First-principles data

## Mo3Rh2Pt (P-6m2)
DFT-LDA results
computed band gap: 0.0 eV

## Lu2H2ClI3 (P3m1)
rVV10 results
energy of formation: -1.5 eV/atom

## BaYPd2P2 (P-3m1)
HSE results
bulk modulus: 93 GPa

## Ta3CrMo2Co3Pt3 (P-1)
DFT-LDA results
net moment: 0.0 μB/atom

## Zr3GeSn2 (P3m1)
r²SCAN results
volume: 26 Å³/atom

## rock-salt PbSe
PET-OMAD-S (machine-learned potential) results
bulk modulus: 48 GPa
experimental value: bulk modulus = 47.9 GPa (rock salt, 298 K, high-pressure neutron powder diffraction)

## Al2B2PAs3 (Cm)
MACE-MPA-0+D3(BJ) (machine-learned potential) results
shear modulus (Hill average): 36.94 GPa
Young's modulus (Hill average): 96.73 GPa
highest zone-centre vibration of the computed cell: 453.2 cm⁻¹
Poisson's ratio (Hill average): 0.309
Vickers hardness (empirical estimate): 5.578 GPa
longitudinal speed of sound in a polycrystal: 5.787 km/s

## FeCu2Ga4 (I4/mmm), -1% biaxial strain in the (100) plane
GGA-PBEsol results
lowest optical phonon at the zone centre (negative if imaginary): 68.64 cm⁻¹

## Ca3Si5 (P-62m)
r2SCAN+D3(BJ) results
density of states within about 0.2 eV of the Fermi level: 0.349 states/eV per atom

## SrMn2F6 (P-31m)
HSE results
energy of formation: -3.3 eV/atom

## CaNa2SiSTe3 (Cm)
GW (G0W0 from r2SCAN) results
computed band gap: 2.4 eV

## NbCo4Al (F-43m)
rMS-RPBEl results
energy of formation: -0.2 eV/atom

## Au5Ag (Cmmm), +0.5% uniaxial strain along [010]
BEEF-vdW results
volume: 19 Å³/atom

## AlGeO3 (P-31m)
r²SCAN results
mean electron mass: 0.43 m_e

## Hf4GaAlN2 (P-6m2)
HSE results
volume: 16 Å³/atom

## Ti2Mo2Se5Te3 (P3m1), +1% biaxial strain in the (0001) plane
rVV10 results
volume: 24 Å³/atom

## LaAuSO2 (P21)
HSE results
remark: without LO-TO splitting
top optical phonon: 621 cm-1

## Be2AgGaSe4 (I-42m)
MACE-MPA-0+D3(BJ) (machine-learned potential) results
lowest optical phonon at the zone centre (negative if imaginary): 58.55 cm⁻¹

## NaScOsH6 (F-43m)
PET-MAD-S 1.6 (machine-learned potential) results
energy of formation: -0.5 eV/atom

## ordered PtSe0.5S0.5 (Fmmm), -1.5% uniaxial strain along [100]
HSE results
lattice constant a: 7.081 Å
lattice constant b: 7.196 Å
lattice constant c: 12.52 Å
density: 10.44 g/cm³
mean distance to the nearest neighbour: 2.358 Å
shortest distance from S to its first shell of neighbours: 2.339 Å

## Na2ScO6Br (R-3)
GGA-PBEsol results
bulk modulus: 129 GPa

## CaPtAl3 (I4mm)
r²SCAN results
resistivity from phonons at 300 K (in the basal plane): 12.45 μΩ cm
resistivity from phonons at 300 K (along c): 12.06 μΩ cm
electron-phonon coupling constant λ: 0.381
electrons' mean free path at 300 K: 10.23 nm

## Cs2FeCdC6N6 (Fm-3m), at 4 GPa
M11 results
computed band gap: 10.4 eV

## CdCuZn2 (P4/mmm)
DFT-LDA results
computed band gap: 0.0 eV

## ordered Ba0.5Ca0.5O2 (C2/m)
r2SCAN+D3(BJ) results
volume: 15 Å³/atom

## Pb4CdTe5 (R-3m)
optB88-vdW results
remark: doubtful: it includes the strain energy of another functional's geometry
energy of formation: -0.4 eV/atom

## Rb2Mg3GeP4 (C222)
GW (G0W0 from HSE06) results
computed band gap: 2.2 eV

## TlHfS2Cl (P21/m), +3% uniaxial strain along [010]
r²SCAN results
energy relative to the unstrained cell: 6.059 meV/atom
uniaxial stress, positive in tension: 2.395 GPa

## NbRhPb (F-43m)
r²SCAN results
lowest optical phonon at the zone centre (negative if imaginary): 160.0 cm⁻¹

## CsSbTe2 (R3m)
OFR2 results
volume: 38 Å³/atom

## Cs2VMnF6 (Fm-3m), on the lattice of Rb2VMnF6
r²SCAN results
lowest optical phonon at the zone centre (negative if imaginary): 88.66 cm⁻¹

## Cs2SrCdCl6 (Fm-3m), -1.6% biaxial strain in the (110) plane
PET-OMAD-S (machine-learned potential) results
volume: 31 Å³/atom